Simulation summary

PBE predicts that LaCdGe in #187 has a calculated band gap of 0.00 eV. HSE03 predicts that ZrPtSi in #216 (-1.5% biaxial strain in (001), no Poisson relaxation) has a calculated band gap of 1.60 eV. r2SCAN predicts that TiCoCu2 in P4mm (+0.5% biaxial strain in the (001) plane) has a calculated band gap of 0.00 eV. PBE predicts that AlNbO₄ in #115 has a calculated band gap of 2.19 eV. LDA gives Ga2NSb in Pm a calculated band gap of 0.00 eV. PBE0@PBE gives MgZnSeTe in #160 a calculated band gap of 3.17 eV. PBE0@PBE predicts that ZnCdSn₂O₆ in #8 has a calculated band gap of 3.26 eV. HSE06@PBE predicts that Mg₂ZrO₄ in #74 (under uniaxial strain of +3% in the [010] direction) has a calculated band gap of 6.00 eV. r2SCAN gives ScPb₂NbO₆ in #25 a calculated band gap of 2.72 eV. As measured, ScPb2NbO6 (alloy, Pm-3m) has a band gap of 3.2 eV (optical absorption edge). HSEsol gives HfZr₄O₁₀ in #166 a calculated band gap of 4.96 eV. GW (G0W0 from PBE) predicts that Sc₂InN₃ in #164 has a calculated band gap of 2.04 eV. HSE06 gives CsRbTeI₆ in #216 (+4.5% [001] uniaxial strain, lateral dimensions fixed) a calculated band gap of 1.84 eV. r2SCAN+D3(BJ) predicts that P in #64 (pressurized to 2 GPa) (remark: doubtful: it relaxed to a cell whose proportions differ from the given one's by over 8%) has a calculated band gap of 0.00 eV. As measured, P (black phosphorus, Cmce) at ambient pressure has a band gap of 0.36 eV (powder, microwave conductivity). PBE gives PdCoGaAl in #99 (pressurized to 8 GPa) a calculated band gap of 0.00 eV. HSE06@PBE predicts that double perovskite Cs₂KInF₆ has a calculated band gap of 7.63 eV. GW (G0W0 from PBEsol) predicts that TiAsCl in #156 (+1% biaxial strain in (0001), no Poisson relaxation) has a calculated band gap of 0.88 eV. revPBE gives TiTaSi₂ in #187 (under uniaxial strain of -1.2% in the [001] direction) a calculated band gap of 0.00 eV. HSE06@PBE gives spinel ZnRh₂O₄ a calculated band gap of 2.65 eV. As measured, it has a band gap of 2.2 eV (spinel, approximate). PBE0@PBE gives HfZrCl₈ in #3 (+0.5% (001) biaxial strain) a calculated band gap of 5.99 eV. SCAN gives InFeO3 in P63/mmc a calculated band gap of 0.00 eV. revTPSS gives B₂Nb₂SO₇ in #8 (-2% (010) biaxial strain) a calculated band gap of 1.25 eV. PW91 gives CsCl-type MnZn (+0.8% (001) biaxial strain) a calculated band gap of 0.00 eV. PBE gives CoNiSi2 in Pmc21 (at 12 GPa) a calculated band gap of 0.00 eV. vdW-DF gives LaTiO₃ in #140 a calculated band gap of 0.00 eV. When LaTiO3 (orthorhombic perovskite, Pbnm, Pnma) is measured, the band gap is 0.2 eV. r2SCAN+rVV10 gives InGaAl₆N₈ in #6 a calculated band gap of 2.96 eV. rev-vdW-DF2 predicts that PbSnSSe in #6 (-3% biaxial strain in (001), no Poisson relaxation) has a calculated band gap of 0.33 eV. WC predicts that C in Fd-3m has a calculated band gap of 4.02 eV. When it is measured, the band gap is 5.47 eV (diamond). PBEsol predicts that Zn₂Sc₃AlO₈ in #166 (lattice parameters set to Zn₂Ga₃AlO₈ values) has a calculated band gap of 3.60 eV. r2SCAN+rVV10 gives Nb₂ZrMoO₈ in #25 (under uniaxial strain of -1.5% in the [010] direction) a calculated band gap of 0.00 eV. WC gives Cr₂Cl₅ in #15 a calculated band gap of 0.24 eV. HSE06@PBE gives orthorhombic tridymite (SiO₂) in #20 (-1% (001) biaxial strain) a calculated band gap of 7.29 eV. In experiments on unstrained SiO2 (quartz, P3121), the band gap is 9.0 eV (approximate). HSE06@PBE gives Ge3Si3N8 in C2 (+2.25% biaxial strain in the (010) plane, other dimensions held) a calculated band gap of 3.56 eV.